DFT results

rVV10 predicts that C10H4N4S4 [No. 14] (at 4 GPa) has a theoretical smallest direct gap of 1.251 eV. In experiments on C10H4N4S4 (P21/c) at ambient pressure, the optical gap is 2.61 eV (powder, diffuse reflectance). r2SCAN+D3(BJ) predicts that Sr2AgAuBi2 [No. 115] (uniaxial strain ε = +2% along [100]) has a density of states within about 0.2 eV of the Fermi level of 0.058 states/eV per atom, an energy relative to the unstrained cell of 1.784 meV/atom and a uniaxial stress, positive in tension of 0.963 GPa. HSE06+D3(BJ) predicts that XeC2O4F2 [No. 12] (at 0.5 GPa) has a volume of 17.1 Å³/atom. SevenNet-0 (machine-learned potential) gives LaLiIn5 [No. 123] a formation energy of -0.37 eV/atom. LDA predicts that Zr5Co [No. 65] has a density of states within about 0.2 eV of the Fermi level of 1.354 states/eV per atom. PET-OMat-S (machine-learned potential) predicts that SrCd5 [F-43m] has a formation energy of -0.16 eV/atom. HSE06 predicts that Mn2Ag2AsS6 [No. 12] (spin polarisation off) has a density of states within about 0.4 eV of the Fermi level of 0.235 states/eV per atom. PBEsol predicts that FePdP [No. 129] (remark: doubtful: two programs disagree under PBEsol) has a refractive index at 589 nm of 3.444 and an extinction coefficient at 589 nm of 2.965. HSE06 predicts that Ca2CN2H2 [No. 164] has a volume of 14.1 Å³/atom. r2SCAN predicts that La2NiO4 [No. 139] (sheared by +5.4% between the [100] and [001] axes) (remark: not the ground state) has a mean distance to the nearest neighbour of 2.131 Å, a shortest distance from Ni to its first shell of neighbours of 1.942 Å and a longest distance from Ni to its first shell of neighbours of 1.943 Å. PBEsol predicts that IrRh7 [No. 225] has a Poisson's ratio (Hill average) of 0.249, a longitudinal speed of sound in a polycrystal of 6.312 km/s, a transverse speed of sound in a polycrystal of 3.649 km/s and an elastic Debye temperature of 505.6 K. PET-OMAD-S (machine-learned potential) predicts that Sr6IrO [No. 162] (uniaxial strain ε = +0.8% along [0001]) has an energy relative to the unstrained cell of 0.447 meV/atom and a uniaxial stress, positive in tension of 0.454 GPa. PBEsol predicts that Hf5Ti3Ta6 [No. 6] has a volume of 18.7 Å³/atom. PBEsol+U gives MgZnV2O6 [No. 38] (up-up-down spin configuration) a net magnetic moment of 0.07 μB/atom. HSE06 gives TlCdCrCl6 [No. 149] (remark: doubtful: it includes the strain energy of another functional's geometry) a formation energy of -1.27 eV/atom. r2SCANh predicts that MgSnPSb [I212121] has a theoretical band gap of 1.25 eV.